Simulation summary

* ZnAl3C3 (zinc aluminum carbide) (space group No. 160): DFT-PBEsol (remark: doubtful) electronic density of states near the Fermi level (within about 0.4 eV) 0.385 states/eV per atom
* LiRhAl2 intermetallic (space group No. 225): DFT (r2SCAN) electronic density of states near the Fermi level (within about 0.4 eV) 0.357 states/eV per atom
* In3Al2GaAs3Sb3 (space group Cm): SCAN electronic density of states near the Fermi level (within about 0.4 eV) 0.068 states/eV per atom
* tetragonal WSi2 (space group No. 139), Si(W)^{0} center, biaxially strained by -3.6% in the (001) plane, cell of 27 atoms: RPBE electronic density of states near the Fermi level (within about 0.4 eV) 0.258 states/eV per atom
* Mn3Sn intermetallic (space group No. 194): DFT-PBEsol electronic density of states near the Fermi level (within about 0.4 eV) 1.087 states/eV per atom, electron spin polarization in an energy window around E_F 29.29 %, highest spin moment of any atom 1.603 Bohr magnetons; vs experiment: ordered moment = 3 μB (for Mn, by neutron diffraction)
* C1 In4 N3 (space group No. 221), O(C) center, site fraction 1/4: DFT-PBEsol (remark: doubtful) electronic density of states near the Fermi level (within about 0.4 eV) 0.249 states/eV per atom
* Hf6NbN7 (space group R-3m): AM05 electronic density of states near the Fermi level (within about 0.4 eV) 0.309 states/eV per atom
* CoSi2 (cobalt silicide) (space group No. 166), Co(Si)^{0} center, biaxially strained by -2.25% in the (111) plane, cell of 24 atoms: DFT-PBEsol electronic density of states near the Fermi level (within about 0.4 eV) 0.404 states/eV per atom, net magnetic moment of the simulation cell (spin only) 0.061 Bohr magnetons, highest spin moment of any atom 0.049 Bohr magnetons
* TiTaNb2N4 (space group P3m1), Bi substituting for Ta, 1 in 4: r2SCAN+SOC electronic density of states near the Fermi level (within about 0.4 eV) 0.307 states/eV per atom
* MnCoNi6 (space group P4/mmm), neutral Ni-on-Co antisite, 32-atom cell: DFT-PBEsol electronic density of states near the Fermi level (within about 0.4 eV) 1.256 states/eV per atom, electron spin polarization in an energy window around E_F -41.47 %, net magnetic moment of the simulation cell (spin only) 33.6 Bohr magnetons, highest spin moment of any atom 3.230 Bohr magnetons
* Ti4C3N (space group Pm-3m), neutral O interstitial, 32-atom cell: DFT-PBEsol electronic density of states near the Fermi level (within about 0.4 eV) 0.251 states/eV per atom
* Nb2GaC MAX phase, Al(Ga) center, with 25% aluminum: DFT (r2SCAN) electronic density of states near the Fermi level (within about 0.4 eV) 0.385 states/eV per atom
* MoWCr2Si8 (molybdenum tungsten chromium silicide) (space group No. 2): DFT (LDA) electronic density of states near the Fermi level (within about 0.4 eV) 0.176 states/eV per atom
* CoAgCu2Al6 (space group P3m1), neutral Co-on-Cu antisite (next to 8 Al and 3 Co), 30-atom cell: DFT-PBEsol electronic density of states near the Fermi level (within about 0.4 eV) 0.245 states/eV per atom
* MoRu2Al (space group Fm-3m): DFT (r2SCAN) electronic density of states near the Fermi level (within about 0.4 eV) 0.743 states/eV per atom
* TiAl2 (space group Cmmm), neutral Ti vacancy, 36-atom cell: BLYP electronic density of states near the Fermi level (within about 0.4 eV) 0.504 states/eV per atom
* SnCuO2 (tin copper oxide) (space group No. 99), Al(Cu) center, site fraction 1/8: DFT (r2SCAN) electronic density of states near the Fermi level (within about 0.4 eV) 0.238 states/eV per atom
* B2 ScRu (space group No. 221): DFT-PBEsol (remark: doubtful) electronic density of states near the Fermi level (within about 0.4 eV) 0.830 states/eV per atom
* GaSnTe2 (gallium tin telluride) (space group No. 123), V(Sn)^{0} center, 32-atom supercell: DFT-PBEsol electronic density of states near the Fermi level (within about 0.4 eV) 0.480 states/eV per atom
* SnSiGe2S4Se4 (space group Pm), neutral Sn-on-S antisite (next to 2 Ge and 1 Si), 24-atom cell: r2SCAN+D3(BJ) electronic density of states near the Fermi level (within about 0.4 eV) 0.209 states/eV per atom
* LiMg2Pt (space group R-3m), Au substituting for Li, under +2% of biaxial strain in the (111) plane, 1 in 8: LAK electronic density of states near the Fermi level (within about 0.4 eV) 0.323 states/eV per atom
* As1 Ga6 N5 (space group No. 156), V(Ga)^{0} center (site 6 of 6), 36-atom supercell: vdW-DF-C09 electronic density of states near the Fermi level (within about 0.4 eV) 0.070 states/eV per atom
* Au5CuSn6 (space group P-3m1), Pd substituting for Au (site 2 of 3), 6.67% Pd: DFT-PBE electronic density of states near the Fermi level (within about 0.4 eV) 0.351 states/eV per atom
* HfTaNbC3 (space group Imm2), neutral Hf vacancy, 30-atom cell: DFT-PBEsol electronic density of states near the Fermi level (within about 0.4 eV) 0.262 states/eV per atom
* Zr2CS MAX phase (space group P63/mmc), B substituting for C, 1 in 8: DFT (r2SCAN) (remark: doubtful: the average over energy may be far from the value at the Fermi level itself, and can even change the other way) electronic density of states near the Fermi level (within about 0.4 eV) 0.193 states/eV per atom
* CoNiSi4 (cobalt nickel silicide) (space group No. 74), V(Ni)^{0} center (site 2 of 2), 24-atom supercell: DFT (r2SCAN) electronic density of states near the Fermi level (within about 0.4 eV) 0.226 states/eV per atom
* Ti2CN (space group R-3m), Pb substituting for Ti (next to 6 C), 6.25% Pb: DFT-PBEsol electronic density of states near the Fermi level (within about 0.4 eV) 0.312 states/eV per atom
* MoIrCuAl6 intermetallic (space group No. 8): DFT-PBE electronic density of states near the Fermi level (within about 0.4 eV) 0.438 states/eV per atom
* Rh2CdPb2Ge (space group Fmm2): DFT (LDA) electronic density of states near the Fermi level (within about 0.4 eV) 0.493 states/eV per atom
* Nb1 S2 Se2 Sn1 (space group No. 156), Ta(Nb) center, site fraction 1/4: rev-vdW-DF2 electronic density of states near the Fermi level (within about 0.4 eV) 0.366 states/eV per atom
* Pt2CuAl6 intermetallic (space group No. 164): optB88-vdW electronic density of states near the Fermi level (within about 0.4 eV) 0.336 states/eV per atom
* WB4 (tungsten boride) (space group No. 71): DFT (r2SCAN) electronic density of states near the Fermi level (within about 0.4 eV) 0.098 states/eV per atom